Computed values

NbV2C2 in R-3m, (11-20) surface, 7.5 Å film by HSE06 hybrid DFT → theoretical band gap 0.00 eV
AgInSeSO8 in Cm by HSE03 → theoretical band gap 3.01 eV
Ti6IrGe2 in P-62m, neutral titanium vacancy (14-fold site), supercell size: 27 atoms, reference: pure elements by DFT (PBEsol) → formation energy 2.54 eV
NaLiMnI4 in I-4 by vdW-DF-C09 → net magnetic moment 0.71 μB/atom
ScTiCu4Ga2 in P4/mmm by PBEsol+DMFT → largest lasting moment of a d shell in the paramagnet 0.663 μB, largest instantaneous moment of a d shell 1.748 μB, mass enhancement of the quasiparticles 1.397
NbRhAl2, slab cut parallel to the (110) plane, thickness ≈ 8 Å, indices referred to the ordered cell, Cu substituted for the outermost Al by HISS → theoretical band gap 0.00 eV
In2Al3Sb5 in I-4m2, (100) surface, 8.9-Å-thick slab by HISS → ionization energy 5.32 eV
Sn2SiGe3 in P1, antimony incorporated on the germanium sublattice (site 3 of 6), on 1 of 12 sublattice sites by r2SCAN meta-GGA (remark: doubtful) → substitution energy 0.52 eV
Sr4PoS3 in Pm-3m by HSE06 hybrid DFT → hole mass (harmonic mean over directions) 0.389 m_e, shear modulus (Hill average) 28.65 GPa, Young's modulus (Hill average) 70.43 GPa, highest zone-centre vibration of the computed cell 187.4 cm⁻¹, energy of mixing from SrPo and SrS in the Fm-3m structure 126.8 meV/atom, Poisson's ratio (Hill average) 0.229
K4CuAgSb2 in C2/m by DFT-LDA → formation energy -0.34 eV/atom
Rb2AlGaSe3S in P1 by DFT (PBEsol) → volume 30.2 Å³/atom
Pb5SnS3Se3 in Pmm2, nitrogen incorporated on the sulfur sublattice (site 1 of 3), on 1 of 12 sublattice sites by r2SCAN meta-GGA → lattice constant a 4.237 Å, lattice constant b 6.044 Å, lattice constant c 12.81 Å, mean distance from the doped site to its 6 nearest neighbours 2.718 Å, change in volume per atom -1.928 %
T′-La4Ni3O8, copper incorporated on the nickel sublattice (site 2 of 2), on 1 of 6 sublattice sites by HISS → net spin moment of the cell 3 μB, largest spin moment on one atom 0.864 μB
PtAu3 in I4/mmm, (100) surface, 10.3-Å-thick slab by DFT (PBEsol) → surface energy 1.47 J/m2
Ni3Cu4 in R3m, silver incorporated on the copper sublattice (site 1 of 4), 25% Ag doping by PBEsol+DMFT → largest lasting moment of a d shell in the paramagnet 0.340 μB, largest instantaneous moment of a d shell 1.021 μB
RbNa2TaSe4 in I-42m, (100) surface, 3.8-Å-thick slab by HSE06 hybrid DFT → ionization energy 5.96 eV
KLaGeS4 in P2_1 by DFT-LDA → theoretical widest gap near the Fermi level 2.281 eV, theoretical gap between filled and empty levels 2.281 eV; vs expt.: band gap 3.34 eV
ThSiSe in I4/mmm by r2SCAN+rVV10 (remark: doubtful) → density of states within about 0.4 eV of the Fermi level 0.161 states/eV per atom
NiTcBr6 in P-31m, neutral bromine self-interstitial, supercell size: 24 atoms by r2SCAN+rVV10 → net spin moment of the cell 1.966 μB
Pd3Au4Cu in C2/m, (010) surface, 8.0 Å film by r2SCAN+SOC → work function 5.26 eV
CrMnRuSb in F-43m, (110) surface, 8.6-Å-thick slab by PBEsol+DMFT → largest lasting moment of a d shell in the paramagnet 3.962 μB, largest instantaneous moment of a d shell 4.111 μB
CsHgFCl2 in P2_1/m, (010) surface, 9.0-Å-thick slab by DFT (PBEsol) (remark: doubtful: the cells may differ in a second way, such as a distortion that only some of them made, so their differences needn't come from the stated change) → electron affinity 3.50 eV
Au5Ag4In2 in Pbam, neutral gold vacancy (next to 8 Ag and 4 Au), supercell size: 44 atoms, reference: pure elements by PET-MAD-S 1.6 (machine-learned potential) → formation energy 0.70 eV
CoNbGe2 in P4/nmm, (100) surface, 3.7-Å-thick slab by r2SCAN meta-GGA → work function 4.40 eV
Y2Cr2CSi2 in C2/m by BEEF-vdW → density of states within about 0.4 eV of the Fermi level 0.524 states/eV per atom
ZrMoSi in Pnma, (001) surface, 8.2-Å-thick slab by MACE-MPA-0 (machine-learned potential) → surface energy 2.50 J/m2
MnRuBi2P2 in Pm by MACE-MPA-0 (machine-learned potential) → formation energy -0.13 eV/atom
Ta8Mo in I4/mmm, neutral carbon in an interstitial position, supercell size: 27 atoms by r2SCAN+SOC (remark: doubtful) → density of states within about 0.4 eV of the Fermi level 1.031 states/eV per atom
HfPd5Cu2 in C2/m, neutral Hf vacancy, 32-atom cell by HSE03 → density of states within about 0.4 eV of the Fermi level 0.357 states/eV per atom
Sn4S3Se3Te2 in Pm, As substituting for S (site 3 of 3), 1 in 6 by r2SCAN+rVV10 → density of states within about 0.4 eV of the Fermi level 0.207 states/eV per atom
BaPd2Al9 in P6/mmm by r2SCAN meta-GGA → lattice constant a 8.136 Å, lattice constant c 4.074 Å
ScHf5Si4 in P4/m by r2SCAN meta-GGA → lattice constant a 7.009 Å, lattice constant c 3.681 Å